Computed values

scheelite-type barium molybdate; first-order quasi-harmonic phonons in HSE06 (with r2SCAN's k-mesh correction); quasi-harmonic atomic volume at room temperature (HSE06): 17.12 Å3/atom; absolute ratio of negative- to positive-Grüneisen mode contributions to thermal expansion at room temperature (HSE06): 0.00 % [experiment: volume 16.67 Å³/atom (298 K, diffraction)]